Simulation summary

compound; space group; system; theory; remark; result; experimental value
NbGeCSi; P3m1; -; DFT (PBEsol); -; "cell length a 3.666 Å; lattice parameter c 5.547 Å; crystal density 5.288 g/cm^3; mean distance to the closest neighbouring atom 2.084 Å; smallest interatomic separation 1.894 Å"; -
SrGaSiH (112̄0); P3m1; 8.4 Å film; DFT (PBEsol); -; ionization potential 3.92 eV; -
α-tin selenide; Pnma; nanosheet, 2 layers; DFT-LDA; -; theoretical Eg^dir 0.928 eV; bulk SnSe (orthorhombic (GeS-type, Pnma)): smallest direct gap = 1.07 eV (single crystal, 20 K, photoreflectance)
phenacite-type germanium nitride; -; neutral interstitial nitrogen (Nᵢ), 28-atom cell; HSE06@PBE; -; "theoretical energy gap between occupied and unoccupied states 2.112 eV; net spin magnetic moment per cell 1 Bohr magnetons; maximum atom-resolved spin moment 0.290 Bohr magnetons"; -
Zr (zirconium); -; film, in (0001) orientation,, about 8 Å thick, with Ta for the outermost Zr; DFT (r2SCAN); -; density of states within about 0.2 eV of the Fermi energy 1.561 states/eV per atom; -
NiZnInSb; P3m1; (11-20) surface, 6.4 Å film; DFT-LDA; -; density of states within about 0.2 eV of the Fermi energy 0.686 states/eV per atom; -
Ta₃NbV₂N₆; P3; -; RPBE; -; "density of states within about 0.4 eV of the Fermi energy 0.210 states/eV per atom; E_mix (ref. TaVN₂ and TaNbN₂, both P6̄) 14.02 meV/atom"; -
ScNbSi₄; Amm2; -; DFT (PBE); doubtful; density of states within about 0.2 eV of the Fermi energy 0.202 states/eV per atom; -
SnPtSe₂S₂; -; nanosheet; DFT (PBEsol); -; ionization potential 5.94 eV; -
CsCl-type LiAg; Pm-3m; (110) surface, 8.9 Å film; DFT (r2SCAN); -; "mean distance to the closest neighbouring atom 2.713 Å; z_max − z_min of the slab's atomic positions 7.291 Å; smallest interatomic separation 2.670 Å"; -
HfZr3O8; I-42m; neutral Zr vacancy (site 1 of 2), 24-atom cell, from the pure elements; DFT (PBE); -; E_form 16.03 eV; -
Fe₅Ni₂ (100); C2/m; 4.1 Å film; DFT (PBE); -; "density of states within about 0.2 eV of the Fermi energy 1.097 states/eV per atom; DOS spin polarization near EF -66.29 %; maximum atom-resolved spin moment 2.793 Bohr magnetons"; -
Hf₄Al₂CN (112̄0); P3̄m1; 8.0 Å film; DFT (PBEsol); -; vacuum work function 3.31 eV; -
β-InSe; P63/mmc; -; MACE-MPA-0+D3(BJ) (machine-learned potential); -; formation enthalpy -0.51 eV per atom; InSe (R3m): formation enthalpy = -118 kJ/mol, or -0.611 eV per atom (at 298 K)
KIn₄ (100); I4/mmm; 9.9 Å film; DFT-LDA; -; theoretical band-gap energy 0.00 eV; -
delafossite CuRhO2; R-3m; -; SCAN; -; theoretical band-gap energy 1.17 eV; band gap = 1.9 eV (3-layer polytype, powder, absorption edge in diffuse reflectance)